Compound & Space group & System & Theory & Remark & Result & measured \\
\hline
monoclinic ordered MgSiP$_{0.5}$Sb$_{0.5}$As & C2, monoclinic & (001) biaxial strain, ε = +3% & r²SCAN & - & lattice parameter a 12.56 Å; unit-cell edge length b 6.155 Å; cell length c 5.888 Å; ρ$_{calc}$ 3.364 g/cm³; average nearest-neighbor distance 2.425 Å; shortest bond length from P to its first coordination sphere 2.296 Å & - \\
tetragonal CdSb$_2$ & I4$_1$22, tetragonal & (110) biaxial strain, ε = +1.5% & r²SCAN & - & lattice parameter a 8.747 Å; cell length c 5.150 Å; ρ$_{calc}$ 6.002 g/cm³; average nearest-neighbor distance 2.871 Å; shortest bond length from Cd to its first coordination sphere 2.936 Å; longest Cd–neighbour distance in the first coordination sphere 2.953 Å & - \\
rhombohedral ordered Mg$_{0.5}$Cd$_{0.5}$O & R3m, rhombohedral & pressure: 8 GPa & r²SCAN & - & lattice parameter a 3.283 Å; cell length c 16.82 Å; ρ$_{calc}$ 5.354 g/cm³; average nearest-neighbor distance 1.981 Å; shortest bond length from Mg to its first coordination sphere 1.904 Å; longest Mg–neighbour distance in the first coordination sphere 1.980 Å & - \\
rhombohedral InFeB$_2$O$_6$ & R$\bar{3}$, rhombohedral & uniaxial strain ε = +2% along [11$\bar{2}$0] & HSE & not the ground state & lattice parameter a 4.731 Å; cell length c 14.94 Å; ρ$_{calc}$ 4.897 g/cm³; average nearest-neighbor distance 1.520 Å; shortest bond length from B to its first coordination sphere 1.374 Å; longest B–neighbour distance in the first coordination sphere 1.379 Å & - \\
AgCuHgGeS4 & I-4 & - & r²SCAN & - & lattice parameter a 5.632 Å; cell length c 10.80 Å; ρ$_{calc}$ 5.551 g/cm³; average nearest-neighbor distance 2.332 Å & - \\
trigonal Si$_3$GeSn$_2$ & P3m1, trigonal & (0001) biaxial strain, ε = -0.75% & HSE & - & lattice parameter a 4.108 Å; cell length c 10.19 Å; ρ$_{calc}$ 4.398 g/cm³; average nearest-neighbor distance 2.468 Å; shortest bond length from Ge to its first coordination sphere 2.486 Å; longest Ge–neighbour distance in the first coordination sphere 2.653 Å & - \\
rhombohedral ScInS$_2$ & R3m, rhombohedral & - & HSE & - & lattice parameter a 3.733 Å; cell length c 22.62 Å; ρ$_{calc}$ 4.085 g/cm³; average nearest-neighbor distance 2.722 Å & - \\
monoclinic ordered AuAlSe$_{1.5}$Te$_{0.5}$ & C2, monoclinic & - & r²SCAN & - & lattice parameter a 12.64 Å; unit-cell edge length b 6.029 Å; cell length c 6.092 Å; ρ$_{calc}$ 6.557 g/cm³; average nearest-neighbor distance 2.464 Å; angle β between the conventional lattice vectors a and c 117.6 degrees & - \\
tetragonal CsNaLiTaS$_4$ & I$\bar{4}$, tetragonal & pressure: 3 GPa & r²SCAN & - & lattice parameter a 6.879 Å; cell length c 8.545 Å; ρ$_{calc}$ 3.877 g/cm³; average nearest-neighbor distance 2.489 Å; shortest bond length from S to its first coordination sphere 2.267 Å; longest S–neighbour distance in the first coordination sphere 2.478 Å & - \\
thortveitite-type scandium pyrosilicate & - & (100) biaxial strain, ε = -1.5% & r²SCAN & - & lattice parameter a 6.576 Å; unit-cell edge length b 8.372 Å; cell length c 4.618 Å; ρ$_{calc}$ 3.448 g/cm³; average nearest-neighbor distance 1.703 Å; shortest bond length from O to its first coordination sphere 1.611 Å & Sc2Si2O7 (C2/m): a = 6.503, b = 8.498, c = 4.682 Å (structure refinement, on the paper's own axes); unstrained Sc2Si2O7 (C2/m): density = 3.39 g/cm³ \\
tetragonal Hf$_2$Nb$_2$N$_3$ & I4/mmm, tetragonal & - & r²SCAN & - & lattice parameter a 4.476 Å; cell length c 8.766 Å; ρ$_{calc}$ 11.06 g/cm³; average nearest-neighbor distance 2.178 Å & - \\
rhombohedral Pb$_3$Sn$_2$S$_2$Se$_3$ & R3m, rhombohedral & - & r²SCAN & - & lattice parameter a 4.266 Å; cell length c 52.28 Å; ρ$_{calc}$ 7.014 g/cm³; average nearest-neighbor distance 2.986 Å; shortest bond length from Se to its first coordination sphere 2.998 Å; longest Se–neighbour distance in the first coordination sphere 3.090 Å & - \\
rhombohedral CsNdO$_2$ & R$\bar{3}$m, rhombohedral & pressure: 4 GPa & GGA-PBEsol & - & lattice parameter a 3.561 Å; cell length c 19.95 Å; ρ$_{calc}$ 7.027 g/cm³; average nearest-neighbor distance 2.513 Å & CsNdO2 (β-RbScO2 type, P-6m2) at ambient pressure: density = 6.28 g/cm³ (powder) \\
Ta4CoSi & I422 & -1.6% uniaxial strain along [110] & r²SCAN & - & lattice parameter a 6.119 Å; cell length c 4.997 Å; ρ$_{calc}$ 14.39 g/cm³; average nearest-neighbor distance 2.576 Å; shortest bond length from Co to its first coordination sphere 2.499 Å; longest Co–neighbour distance in the first coordination sphere 2.630 Å & - \\
Th2NAsO & P3m1 & +1% biaxial strain in the (0001) plane & r²SCAN & - & lattice parameter a 4.099 Å; cell length c 6.939 Å; ρ$_{calc}$ 9.358 g/cm³; average nearest-neighbor distance 2.494 Å; shortest bond length from As to its first coordination sphere 3.042 Å; longest As–neighbour distance in the first coordination sphere 3.596 Å & - \\
tetragonal Ga$_4$NAs$_2$Sb & I$\bar{4}$2m, tetragonal & pressure: 1.5 GPa & HSE & - & lattice parameter a 5.496 Å; cell length c 10.65 Å; ρ$_{calc}$ 5.826 g/cm³; average nearest-neighbor distance 2.183 Å; shortest bond length from As to its first coordination sphere 2.444 Å; longest As–neighbour distance in the first coordination sphere 2.444 Å & - \\
tetragonal Ti$_3$RhMn$_2$ & P4/mmm, tetragonal & - & GGA-PBEsol & - & lattice parameter a 2.969 Å; cell length c 8.992 Å; ρ$_{calc}$ 7.464 g/cm³; average nearest-neighbor distance 2.547 Å; average distance d$_{avg}$ from Mn to the 8 nearest atoms 2.544 Å & - \\
W2N & P63/mmc & +0.8% biaxial strain in the (0001) plane & r²SCAN & - & lattice parameter a 2.875 Å; cell length c 10.27 Å; ρ$_{calc}$ 17.24 g/cm³; average nearest-neighbor distance 2.186 Å; shortest bond length from N to its first coordination sphere 2.186 Å; longest N–neighbour distance in the first coordination sphere 2.186 Å & unstrained W2N (cubic, Fm-3m): density = 17.7 g/cm³ \\
orthorhombic Ba$_5$P$_4$ & Cmce, orthorhombic & (001) biaxial strain, ε = -1.5% & r²SCAN & - & lattice parameter a 16.38 Å; unit-cell edge length b 8.270 Å; cell length c 8.558 Å; ρ$_{calc}$ 4.645 g/cm³; average nearest-neighbor distance 2.999 Å; shortest bond length from Ba to its first coordination sphere 3.194 Å & Ba5P4 (Cmce): a = 16.521, b = 8.342, c = 8.422 Å (on the paper's own axes) \\
tetragonal Mg$_2$ScPd$_3$ & P4/mmm, tetragonal & uniaxial strain ε = +1.5% along [110] & r²SCAN & - & lattice parameter a 3.276 Å; cell length c 9.284 Å; ρ$_{calc}$ 6.881 g/cm³; average nearest-neighbor distance 2.764 Å; shortest bond length from Sc to its first coordination sphere 2.788 Å; longest Sc–neighbour distance in the first coordination sphere 2.816 Å & - \\
tetragonal La$_3$ZnIn$_2$ & P4/mmm, tetragonal & (001) biaxial strain, ε = +1.5% & r²SCAN & - & lattice parameter a 3.891 Å; cell length c 11.81 Å; ρ$_{calc}$ 6.609 g/cm³; average nearest-neighbor distance 3.353 Å; shortest bond length from Zn to its first coordination sphere 3.265 Å; longest Zn–neighbour distance in the first coordination sphere 3.265 Å & - \\
Li5PS & P4/mmm & -0.8% uniaxial strain along [001] & r²SCAN & - & lattice parameter a 4.072 Å; cell length c 5.939 Å; ρ$_{calc}$ 1.648 g/cm³; average nearest-neighbor distance 2.492 Å; shortest bond length from P to its first coordination sphere 2.591 Å; longest P–neighbour distance in the first coordination sphere 2.880 Å & - \\
SnSiGe2 & P3m1 & +2% biaxial strain in the (0001) plane & r²SCAN & - & lattice parameter a 4.190 Å; cell length c 6.780 Å; ρ$_{calc}$ 4.704 g/cm³; average nearest-neighbor distance 2.521 Å; shortest bond length from Si to its first coordination sphere 2.525 Å; longest Si–neighbour distance in the first coordination sphere 2.615 Å & - \\
rhombohedral ordered ZnS$_{0.75}$Te$_{0.25}$ & R3m, rhombohedral & uniaxial strain ε = -1.5% along [0001] & HSE & - & lattice parameter a 3.979 Å; cell length c 38.34 Å; ρ$_{calc}$ 4.599 g/cm³; average nearest-neighbor distance 2.367 Å; shortest bond length from S to its first coordination sphere 2.315 Å; longest S–neighbour distance in the first coordination sphere 2.398 Å & - \\